Calculated properties

Ga4Al2P3As3 [Cm] was studied in MACE-MPA-0 (machine-learned potential), where its volume per atom equals 22 Å³ per atom.

BaHCl [P4/nmm] was studied in PBEsol, where its volume per atom equals 22 Å³ per atom. As measured, it has a volume of 23.29 Å³/atom (diffraction).

CuAl3 [C2/m] was studied in r2SCAN, where its volume per atom equals 15 Å³ per atom.

Within MACE-MPA-0+D3(BJ) (machine-learned potential), orthorhombic NbO₅V [No. 26] (remark: doubtful: it relaxed to a cell whose proportions differ from the given one's by over 8%) is found to have a volume per atom of 16 Å³ per atom.

Within r2SCAN, trigonal Si₃Sn [No. 156] is found to have a volume per atom of 23 Å³ per atom.

Within rev-vdW-DF2, orthorhombic GeS is found to have a volume per atom of 21 Å³ per atom. In experiments on it, the volume is 20.48 Å³/atom (diffraction).

Within Stillinger-Weber (force field), trigonal Hg₂SeTe [No. 156] is found to have a volume per atom of 31 Å³ per atom.

cubic Ge₇Sn [No. 215] was studied in CHGNet 0.3.0 (machine-learned potential), where its volume per atom equals 25 Å³ per atom.

monoclinic AlInP₂ [No. 8] was studied in r2SCAN, where its volume per atom equals 23 Å³ per atom.

tetragonal RuSn₂ [No. 140] was studied in PBEsol, where its volume per atom equals 19 Å³ per atom. When it is measured, the volume is 19.37 Å³/atom (diffraction).

orthorhombic Ba₂Ge [No. 62] was studied in PET-MAD-S 1.6 (machine-learned potential), where its volume per atom equals 39 Å³ per atom. As measured, it has a volume of 38.42 Å³/atom (diffraction).

Within LDA, Pb2TeSe [P4/mmm] is found to have a volume per atom of 30 Å³ per atom.

rhombohedral AlGa [No. 166] was studied in MACE-MPA-0 (machine-learned potential), where its volume per atom equals 17 Å³ per atom.

Within WC, AgInTe₂ chalcopyrite is found to have a volume per atom of 34 Å³ per atom. In experiments on it, the volume is 33.02 Å³/atom (diffraction).

Within r2SCAN+D3(BJ)-ATM, In4Ga4As4BiSb3 [R3m] is found to have a volume per atom of 29 Å³ per atom.

fcc La [No. 225] was studied in r2SCAN, where its volume per atom equals 37 Å³ per atom. In the lab, it shows a volume of 37.13 Å³/atom (diffraction).

orthorhombic Nb₃Ru₄Ta [No. 65] was studied in PBE, where its volume per atom equals 16 Å³ per atom.

Within PET-MAD-S 1.6 (machine-learned potential), monoclinic Ge₉Si [No. 8] is found to have a volume per atom of 23 Å³ per atom.

triclinic AsCs₄I₂Mg₂Sb [No. 1] was studied in PET-OMAD-S (machine-learned potential), where its volume per atom equals 44 Å³ per atom.

Within rigid-ion Morse (force field), monoclinic MgO₄Zn₃ [No. 8] is found to have a volume per atom of 12 Å³ per atom.

chalcopyrite LiInTe2 [I-42d] was studied in PET-OMAD-S (machine-learned potential), where its volume per atom equals 32 Å³ per atom.

Within PBE, hexagonal Co₆GeSi₅Ti [No. 187] is found to have a volume per atom of 12 Å³ per atom.

Within vdW-DF2, wurtzite AlP [No. 186] is found to have a volume per atom of 22 Å³ per atom.

Within PET-OMat-S+D3(BJ) (machine-learned potential), monoclinic Al₂GaP₄Sc [No. 6] is found to have a volume per atom of 21 Å³ per atom.

cubic InSr₃ [No. 225] was studied in PBE, where its volume per atom equals 41 Å³ per atom.

Within PBEsol, rhombohedral HfRu₂Sb₂Zr [No. 160] is found to have a volume per atom of 20 Å³ per atom.

Within r2SCAN+D3(BJ), orthorhombic Se₃TeZn₄ [No. 38] is found to have a volume per atom of 24 Å³ per atom.

Within PBEsol, rhombohedral DyLuZn₁₇ [No. 160] is found to have a volume per atom of 15 Å³ per atom.

Within SevenNet-l3i5 (machine-learned potential), rhombohedral O₃Y₂ [No. 167] is found to have a volume per atom of 15 Å³ per atom. In the lab, O3Y2 (Ia-3) shows a volume of 14.90 Å³/atom (295 K, diffraction).

Within SevenNet-l3i5 (machine-learned potential), Cd5ZnSe3Te3 [Cm] is found to have a volume per atom of 32 Å³ per atom.

Within SevenNet-l3i5 (machine-learned potential), cubic Te [No. 221] is found to have a volume per atom of 33 Å³ per atom. In experiments on Te (P3121), the volume is 34.00 Å³/atom (diffraction).

Within r2SCAN, cubic As₃In₄Sb [No. 215] is found to have a volume per atom of 30 Å³ per atom.